First-principles data

Task: estimate the PET-OMAD-S (machine-learned potential) result for tetragonal MgScAl6 in P4/mmm (-0.5% biaxial strain in the (001) plane).
Answer: strain energy per atom 0.375 meV per atom and half-trace of the in-plane stress tensor (compression negative) -0.706 GPa

Q: What does DFT (LDA) give for orthorhombic TiNbCo5Pt in Pmm2?
A: The calculated VBM–CBM gap is 0.0 eV.

Task: estimate the PET-OMat-S (machine-learned potential) result for rhombohedral La2FeNiO6 in R-3.
Answer: single-crystal elastic constant C44 64.68 GPa, Poisson's ratio (Hill) 0.303, longitudinal wave speed cL in a polycrystal 5.924 km/s, S-wave velocity of the polycrystalline material 3.151 km/s and Debye temperature derived from elastic moduli 456.9 K

Q: What does DFT (PBEsol) give for monoclinic Mn2Pt3Ni2 in Cm?
A: The ΔEf is -0.1 eV/atom.

Task: estimate the DFT (r2SCAN) result for monoclinic In2BP2As in Cm.
Answer: ΔEf -0.1 eV/atom

Task: estimate the rVV10 result for monoclinic C6H14O5 in C2 (at 3 GPa).
Answer: frequency of the lowest Γ-point optical mode (negative values denote imaginary frequencies) 69.76 cm^-1

Q: What does PET-OMat-S (machine-learned potential) give for orthorhombic IrCo2NiSi4 in Pmmm?
A: The average volume per atom is 12 Å³ per atom.

Q: What does mTASK give for tetragonal VIr?
A: The D(E) averaged from about 0.2 eV below to about 0.2 eV above EF is 0.974 states/eV per atom and the mean Fermi speed is 4.880 10⁵ m/s.

Task: estimate the HSE06+D3 result for triclinic PN2Cl5 in P1.
Answer: calculated direct gap Eg,dir 4.463 eV

Q: What does LAK give for hexagonal CuCNTe in P63mc?
A: The ΔEf is 0.2 eV/atom.

Task: estimate the hybrid DFT (HSE06) result for BeCd3S4 in I-42m.
Answer: lattice parameter a 5.635 angstrom, c lattice constant 11.14 angstrom, ρ 4.456 g/cm^3 and mean nearest-neighbour distance 2.287 angstrom

Task: estimate the DFT (r2SCAN) result for CdPb4S4Se in R3m (+2.25% uniaxial strain along [11-20]).
Answer: mh* (harmonic average over directions) 0.254 m0, strain energy per atom 2.160 meV per atom and uniaxial stress (tension positive) 1.217 GPa

Q: What does GW (G₀W₀@HSE06) give for hexagonal MgCdZnSe3 in P63mc (at 3 GPa)?
A: The lowest photon energy hν with α ≥ 10 μm⁻¹ is 4.117 eV, the R(589 nm) is 16.20 %, the real part of the complex refractive index at 589 nm is 2.347, the extinction coefficient at 589 nm is 0.000, the real part of the complex refractive index at 193 nm is 2.718 and the extinction coefficient at 193 nm is 1.527.

Q: What does r2SCAN+D3(BJ) give for orthorhombic WMo3S6Se2 in Imm2 (+5.4% shear strain between [001] and [100])?
A: The mean nearest-neighbour distance is 2.404 angstrom, the minimum distance from S to its nearest neighbors is 2.382 angstrom and the distance from S to its farthest first-shell neighbor is 2.432 angstrom.

Task: estimate the DFT (PBEsol) result for hexagonal Co2Sn3 in P63/mmc.
Answer: average volume per atom 18 Å³ per atom

Task: estimate the DFT (r2SCAN) result for NaMnSi2O6 clinopyroxene (spins alternating (001) planes).
Answer: average volume per atom 11 Å³ per atom
Measurements on NaMnSi2O6 (C2/c) find a volume of 10.60 Å³/atom (diffraction).

Task: estimate the r2SCAN+D3(BJ) result for monoclinic indium monoselenide (InSe) in C2/m (-1% biaxial strain in the (100) plane) (remark: doubtful: it relaxed to a cell whose proportions differ from the given one's by over 8%).
Answer: electron effective mass 0.25 m0
Experiment gives unstrained InSe (phase not stated) an electron mass of 0.143 m_e.

Q: What does DFT (r2SCAN) give for Pb3MgHg2Te6 in Cmmm?
A: The calculated VBM–CBM gap is 0.0 eV.

Task: estimate the DFT (r2SCAN) result for LaHfNO2 in Pmma (at 7.5 GPa).
Answer: average volume per atom 13 Å³ per atom

Task: estimate the rVV10 result for MgNi2Cl6 in C2/m.
Answer: average volume per atom 21 Å³ per atom

Task: estimate the DFT (r2SCAN) result for tetragonal RhNi2Sn in P4/mmm.
Answer: D(E) averaged from about 0.2 eV below to about 0.2 eV above EF 0.602 states/eV per atom, mean Fermi speed 3.063 10⁵ m/s, spin polarization P close to the Fermi level -30.80 % and highest spin moment of any atom 0.523 μ_B

Task: estimate the DFT (PBEsol) result for tetragonal LuZrN2 in P4/mmm.
Answer: average volume per atom 12 Å³ per atom

Q: What does DFT (r2SCAN) give for SnSe in I4/m (-0.8% biaxial strain in the (001) plane)?
A: The electron effective mass is 0.47 m0.

Q: What does PBEsol+DMFT give for MnFe2Pt in I-4m2 (on the lattice of MoFe2Pt)?
A: The max. long-lived d moment (PM state) is 3.208 μ_B and the largest instantaneous d-electron local moment is 3.477 μ_B.